Computed values

1. Sn<sub>2</sub>Ge<sub>3</sub> [C2/m]: PBE lattice constant a 14.34 Å, lattice constant b 4.329 Å, lattice constant c 10.59 Å, density 5.277 g/cm³, mean distance to the nearest neighbour 2.584 Å, β of the conventional cell 119.4 °
2. WVS2Te2 [P-6m2], Nb-for-vanadium substitution, 1 out of 4: PBE+D3(BJ) lattice constant a 3.277 Å, lattice constant c 13.14 Å, mean distance from the doped site to its 6 nearest neighbours 2.747 Å, change in volume per atom 1.165 %
3. Ag<sub>3</sub>Sb [Pmm2], Cd<sub>Ag</sub> defect (site 3 of 3), 1 of 24 replaced: PBEsol lattice constant a 3.234 Å, lattice constant b 4.655 Å, lattice constant c 5.054 Å, mean distance from the doped site to its 12 nearest neighbours 3.027 Å, change in volume per atom 0.765 %
4. B2 ScRu [Pm-3m]: PBE lattice constant a 3.209 Å, density 7.335 g/cm³, mean distance to the nearest neighbour 2.779 Å, shortest distance between two atoms 2.779 Å [experiment: a = 3.203 Å (experimental lattice constant quoted from earlier work), density = 7.4 g/cm³ (B2)]
5. HfZrO4 [Pc]: PBE lattice constant a 5.079 Å, lattice constant b 5.297 Å, lattice constant c 5.108 Å, density 8.065 g/cm³, mean distance to the nearest neighbour 2.077 Å, β of the conventional cell 90.22 °
6. CsReO4 [Fddd]: PBEsol lattice constant a 8.350 Å, lattice constant b 8.357 Å, lattice constant c 14.65 Å
7. In2Ga2Se3Te [P3m1], P substituting for Se (site 3 of 3), 8.33% P: PBE+D3(BJ) lattice constant a 3.974 Å, lattice constant c 16.18 Å, mean distance from the doped site to its 3 nearest neighbours 2.513 Å, change in volume per atom -1.643 %
8. SiGe [P3m1], As<sub>Ge</sub> defect (site 2 of 6), 1 of 18 replaced: LDA lattice constant a 3.882 Å, lattice constant c 19.19 Å, mean distance from the doped site to its 4 nearest neighbours 2.416 Å, change in volume per atom 0.224 %
9. GaBP<sub>2</sub> [R3m], Zn<sub>Ga</sub> defect, 1 of 7 replaced: LDA lattice constant a 3.456 Å, lattice constant c 17.60 Å, mean distance from the doped site to its 4 nearest neighbours 2.234 Å, change in volume per atom -1.067 %
10. tetragonal lanthanum vanadate, Sn<sub>V</sub> defect, 1 of 6 replaced: PBE lattice constant a 7.529 Å, lattice constant c 6.673 Å, mean distance from the doped site to its 4 nearest neighbours 1.962 Å, change in volume per atom 1.898 %
11. antimony tribromide [C2/m]: PBE+D3(BJ) lattice constant a 6.981 Å, lattice constant b 12.10 Å, lattice constant c 6.812 Å, density 4.431 g/cm³, mean distance to the nearest neighbour 2.824 Å, β of the conventional cell 109.7 ° [experiment: SbBr3 (phase not stated): density = 4.35 g/cm³ (298 K)]
12. ZrNi, (001) slab, approximately 8 Å thick: PBE lattice constant a 3.302 Å, lattice constant b 9.988 Å, mean distance to the nearest neighbour 2.576 Å, height between the outermost atoms 5.952 Å
13. ScIn<sub>3</sub>N<sub>4</sub> [P-43m], O<sub>N</sub> defect, 1 of 16 replaced: PBEsol lattice constant a 4.962 Å, mean distance from the doped site to its 4 nearest neighbours 2.207 Å, change in volume per atom 0.645 %
14. CoCu<sub>4</sub>, (100) slab, approx. thickness: 7 Å, orientation: {211} (parent cubic basis): PBEsol lattice constant a 2.472 Å, lattice constant b 6.163 Å, mean distance to the nearest neighbour 2.456 Å, height between the outermost atoms 6.384 Å
15. Si3GeO8 [R-3]: PBEsol lattice constant a 6.467 Å, lattice constant c 7.642 Å
16. BaSrO<sub>2</sub> [C2/m], -3.6% biaxial strain in the (11-20) plane ({110} of the parent cubic lattice): PBEsol lattice constant a 6.278 Å, lattice constant b 3.853 Å, lattice constant c 6.308 Å
17. Pb<sub>2</sub>TiSnO<sub>6</sub> [Fm-3m]: PBE lattice constant a 8.095 Å, density 8.478 g/cm³, mean distance to the nearest neighbour 2.162 Å, mean distance from Pb to its 12 nearest neighbours 2.862 Å
18. TiNiCu [I4mm]: LDA lattice constant a 3.059 Å, lattice constant c 7.708 Å, density 7.832 g/cm³, mean distance to the nearest neighbour 2.491 Å, shortest distance between two atoms 2.483 Å
19. tantalum(IV) sulfide, atomically thin sheet: PBEsol lattice constant a 3.296 Å, height between the outermost atoms 3.115 Å
20. rock-salt zirconium monocarbide [Fm-3m], Hf<sub>Zr</sub> defect, 1 of 16 replaced: PBE lattice constant a 4.699 Å, mean distance from the doped site to its 6 nearest neighbours 2.341 Å, change in volume per atom -0.173 %
21. In<sub>4</sub>Te<sub>2</sub>SeS [P3m1]: PBE+D3(BJ) lattice constant a 4.147 Å, lattice constant c 16.89 Å
22. Mo<sub>4</sub>SeTe<sub>7</sub> [Pm]: rev-vdW-DF2 lattice constant a 6.066 Å, lattice constant b 3.505 Å, lattice constant c 13.98 Å
23. La<sub>2</sub>Co<sub>3</sub> [Cmce], Fe<sub>Co</sub> defect (site 1 of 2), doped with 5.56% iron: PBEsol lattice constant a 4.688 Å, lattice constant b 10.11 Å, lattice constant c 7.660 Å, mean distance from the doped site to its 4 nearest neighbours 2.358 Å, change in volume per atom 0.331 %
24. PZT 50/50 [Amm2]: PBE lattice constant a 4.027 Å, lattice constant b 8.028 Å, lattice constant c 8.878 Å